- Al3As2P (space group P3m1, trigonal), +1% (0001) biaxial strain: PBE0 theoretical minimum vertical band gap 3.534 eV
- 1T-S2Sn, shear strain of +2.25% between the [11-20] and [0001] directions: GW (G0W0@PBE) theoretical minimum vertical band gap 2.495 eV; vs observed: unstrained S2Sn (CdI2 type, P-3m1): smallest direct gap 2.88 eV (single crystal, forbidden direct transitions, optical absorption)
- cubic PbTiO3 (space group Pm-3m), at 3 GPa: MS2 theoretical minimum vertical band gap 1.834 eV
- In8SSeTe6 (space group Cmm2, orthorhombic), ε = +3% along [001], all other strain components zero: PBE0 theoretical minimum vertical band gap 1.254 eV
- ordered Si0.5Sn0.5 (space group P6_3mc, hexagonal): revTPSS theoretical minimum vertical band gap 0.188 eV
- AlGa2N3 (space group P6_3mc, hexagonal): HSE03 theoretical minimum vertical band gap 3.806 eV; vs observed: AlGa2N3 (alloy, P63mc): band gap 4.09 eV (film, photoluminescence peak)
- ordered W0.5Mo0.5O3 (space group Pmma, orthorhombic): HSE06@PBE theoretical minimum vertical band gap 1.770 eV
- O2Si (space group Cmce, orthorhombic): MS2 theoretical minimum vertical band gap 5.825 eV; vs observed: O2Si (P42/mnm): optical gap 8.75 eV (single crystal, 290 K, optical absorption threshold)
- Br2NaO8Rb (space group R3m, rhombohedral): HSE06@PBE theoretical minimum vertical band gap 4.371 eV
- InSbTe3, isolated sheet, uniaxial strain of +1% parallel to the shortest primitive vector: DFT (PBEsol) theoretical minimum vertical band gap 1.026 eV
- TiSiO4 (space group P-6m2), +0.5% uniaxial strain along [11-20]: B3LYP theoretical minimum vertical band gap 5.716 eV
- ordered Zr0.75Ti0.25S2 (space group Pmm2, orthorhombic): HSE03 theoretical minimum vertical band gap 1.843 eV
- Al3As4B (space group P-4m2, tetragonal): GW (G0W0@PBE) theoretical minimum vertical band gap 1.517 eV
- CaCl2-type Br2Ca, -1.2% (100) biaxial strain: B3LYP theoretical minimum vertical band gap 6.245 eV
- ordered InTe0.5Se0.5, isolated sheet, strained -1% along both in-plane axes: HSE06@PBE theoretical minimum vertical band gap 1.696 eV
- BaSrHf2O6 (space group Fm-3m): DFT (PBE) theoretical minimum vertical band gap 3.832 eV